Computed values

[PBEsol] orthorhombic Ac₃LaNi₂Pd₂ (Pmm2): V/N = 25 Å³ per atom
[PBEsol] rhombohedral IrLi₂MgSi (R3m): V/N = 14 Å³ per atom
[r2SCAN] tetragonal MgPd₂Pr (P4/mmm): V/N = 20 Å³ per atom
[r²SCAN+rVV10] rhombohedral GeNa₃S₃ (R3̄): V/N = 22 Å³ per atom
[r²SCAN+rVV10] trigonal I₂Pb₃S₃Sn (P3m1): V/N = 30 Å³ per atom
[PBEsol] NaBaOsH7 (C2221): V/N = 12 Å³ per atom
[r2SCAN] tetragonal N₃NpSr (I4/mcm), ISPIN = 1: V/N = 15 Å³ per atom
[r²SCAN+rVV10] tetragonal potassium tetrafluoroborate (I4₁/amd): V/N = 14 Å³ per atom [expt.: KBF4 (Pnma): volume = 13.97 Å³/atom (diffraction)]
[r2SCAN] GeS2 (Cmc21): V/N = 24 Å³ per atom [expt.: GeS2 (I-42d): volume = 22.88 Å³/atom (diffraction)]
[r²SCAN+D4] Bi2PtSe2S3 (P-3m1): V/N = 24 Å³ per atom
[LDA] La2MgO4 (Cmce): V/N = 13 Å³ per atom
[r2SCAN] tetragonal BiCaH (P4/nmm): V/N = 22 Å³ per atom
[r2SCAN] rhombohedral AsPPa₂ (R3̄m): V/N = 23 Å³ per atom
[r2SCAN] trigonal SrAlCH (P3m1): V/N = 14 Å³ per atom
[r²SCAN+rVV10] orthorhombic Cl₆Ra₂Sr (Immm): V/N = 32 Å³ per atom
[PBEsol] Nb4N3 (P-3m1): V/N = 12 Å³ per atom